Simulation summary

| Crystal | Symmetry | Case | Functional | Result | experiment |
|---|---|---|---|---|---|
| scandium technetium silicide Sc₂Tc₃Si | No. 194 | - | DFT (r2SCAN) | net magnetic moment μ 0.00 Bohr magnetons per atom | - |
| potassium copper telluride KCuTe | No. 194 | - | DFT (PBE) | volume 29.7 Å3/atom | volume 28.57 Å³/atom (diffraction) |
| Rb₂Zn(SeO₃)₂ | No. 166 | - | r²SCAN+rVV10 | volume 15.5 Å3/atom | - |
| intermetallic ZrNiGa | No. 62 | no spin | DFT (PBE) | formation enthalpy -0.62 eV atom⁻¹ | - |